SOGGA run on MgAgCl3(11-20) (R-3, No. 148), 6.5 Å thick finished: calculated min. direct gap = 3.052 eV
HSE06+D3(BJ) run on Sn3Ge2S5Se5 (Cm, No. 8) finished: calculated min. direct gap = 1.103 eV
r2SCAN+D3(BJ) run on Rb2PdH4(100) (P4_2/mnm, No. 136), 8.7 Å thick finished: calculated min. direct gap = 3.228 eV
HSE06 run on ZrSSe (Pnma), (010) surface, 5.8 Å film finished: calculated min. direct gap = 1.458 eV
HISS run on 3R-ScCuO2(11-20), 6.4 Å thick finished: calculated min. direct gap = 4.225 eV; vs experimental value: bulk ScCuO2 (3-layer polytype, R-3m): optical gap 3.88 eV (powder, UV-vis absorption spectra)
HSE06 run on SnPo(110) (F-43m, No. 216), 12.7 Å thick finished: calculated min. direct gap = 0.973 eV
LDA run on SnGeSSe3 (P2_1/m, No. 11) (remark: doubtful: the gap is so narrow that the bands may be crossed or inverted) finished: calculated min. direct gap = 0.276 eV
BEEF-vdW run on MgLa2HfO6 (R-3), (11-20) surface, 11.4 Å film finished: calculated min. direct gap = 3.666 eV
HSEsol run on Sn5HgSe6(010) (C2/m, No. 12), 12.5 Å thick finished: calculated min. direct gap = 0.896 eV
HSE12s run on BeZnS2 (Pmn2_1, No. 31) finished: calculated min. direct gap = 3.923 eV
r2SCAN+SOC run on hexagonal K3Bi(0001) (P6_3/mmc, No. 194), 21.7 Å thick (remark: doubtful: the gap is so narrow that the bands may be crossed or inverted) finished: calculated min. direct gap = 0.144 eV
HSE06+D3 run on Hf3PtSe8 (C2/m, No. 12), 2D form, 2 ML finished: calculated min. direct gap = 1.248 eV